First-principles data

DFT (PBEsol) predicts that orthorhombic ordered Cd0.5Zn0.5Se0.5Te0.5 in I212121, No. 24 (2 GPa) has an atomic volume of 27 A^3/atom.

DFT (PBEsol) gives CaPt3B in P4mm a bulk modulus B0 of 178 GPa.

MGGAC gives monoclinic ordered BCl1.5I1.5 in Pm, No. 6 (4.5 GPa) a theoretical E_gap of 3.2 eV.

hybrid DFT (HSE06) predicts that tetragonal barium zinc silicide BaZnSi3 in I4mm, No. 107 has a heat of formation of -0.2 eV per atom.

DFT (r2SCAN) gives orthorhombic barium copper hafnium sulfide BaCu2HfS4 in I222, No. 23 (uniaxial ε_[100] = +2.4%, ε⊥ = 0) a static dielectric constant κ of 13.

DFT (r2SCAN) predicts that SnO2 in Pmn21 (remark: doubtful: this method may have relaxed the cell to another structure than the given one; without LO-TO splitting) has a top zone-centre optical mode of 720 cm^-1. Measurements on SnO2 (rutile, P42/mnm) find a highest zone-centre phonon of 779.2 cm⁻¹ (powder, Raman).

DFT (PBEsol) predicts that TaTi2Mo5 in I4/mmm has a room-temperature resistivity of 10 μΩ-cm.

DFT (r2SCAN) gives rhombohedral cesium bismuth sulfide CsBiS2 in R-3m, No. 166 a harmonic mean of the directional hole effective masses of 0.850 m_0.